Computed values

Mg2P2O7·3H2O [P1, #1]
functional: r²SCAN
volume: 8.5 Å³/atom

CaPb2TeO6 [P21/c, #14]
functional: r²SCAN
volume: 14.3 Å³/atom

Fe2GaGe [I4/mmm, #139]
functional: r²SCAN
volume: 13.5 Å³/atom

K2NaAgTe2 [P-4m2, #115]
functional: r²SCAN
volume: 32.2 Å³/atom

LuMnO3 [Pnma]
functional: PBE
volume: 11.2 Å³/atom
experimental value: LuMnO3 (P63cm): volume 12.04 Å³/atom (diffraction)

K4Te2(CO3) [P-6m2, #187]
functional: r²SCAN
volume: 27.3 Å³/atom

Ti6Cu2Ag [Fmmm, #69], nonmagnetic calculation
functional: r2SCAN+rVV10
volume: 15.7 Å³/atom

matlockite-type dysprosium oxychloride
functional: r²SCAN
volume: 16.8 Å³/atom